ordered FeSe0.75S0.25, two-dimensional (2D) nanosheet; PBE (remark: doubtful: it includes the strain energy of another functional's geometry); energy of mixing from FeS and FeSe as such sheets: -4.003 meV/atom
ordered Ga0.25Al0.75N (space group Pmn21), (100) face, t_film = 4.7 Å; PBE; theoretical smallest direct gap: 1.853 eV; vs experimental value: Ga0.25Al0.75N (alloy, wurtzite, P63mc): band gap 5.25 eV (film, 300 K, deep-UV photoluminescence)
LaPt4In (space group I-4m2), (001) biaxial strain, ε∥ = +1%; PBEsol; lattice constant a: 5.453 Å; lattice constant c: 7.545 Å
MoGeSi (space group I4mm), (110) face, t_film = 7.0 Å; PBE; density of states within about 0.2 eV of the Fermi level: 0.742 states/eV per atom
chalcopyrite MgSiN2, (110) face, t_film = 8.1 Å; PBEsol; surface energy: 2.2 J/m2
NaAu2CdGe2 (space group Imm2); PBEsol; density of states within about 0.2 eV of the Fermi level: 0.250 states/eV per atom; shear modulus (Hill average): 20.82 GPa; Young's modulus (Hill average): 56.98 GPa
L12 Fe3Ge, (111) face, t_film = 6.3 Å; LDA; net moment: 1.7 μB/atom
B2AsSb (space group R3m), (11-20) face, t_film = 8.9 Å; rSCAN; electron affinity: 4.6 eV
AuIn2, film with its surfaces parallel to the (111) planes, ~11 Å thick, outermost In replaced by Sn; PBE (remark: doubtful); density of states within about 0.2 eV of the Fermi level: 0.406 states/eV per atom
SnBi2Te4, I substituting for Te (6-fold site) in a sheet, 6.25% I; PBE (remark: doubtful); work function: 4.1 eV
Al2TaNbTe8, sheet; PET-MAD-S 1.6 (machine-learned potential); energy of mixing from AlNbTe4 and AlTaTe4 as such sheets: 0.062 meV/atom
BaH2 (space group Pnma), (001) surface, 11.6 Å film; HSEsol; ionization energy: 4.3 eV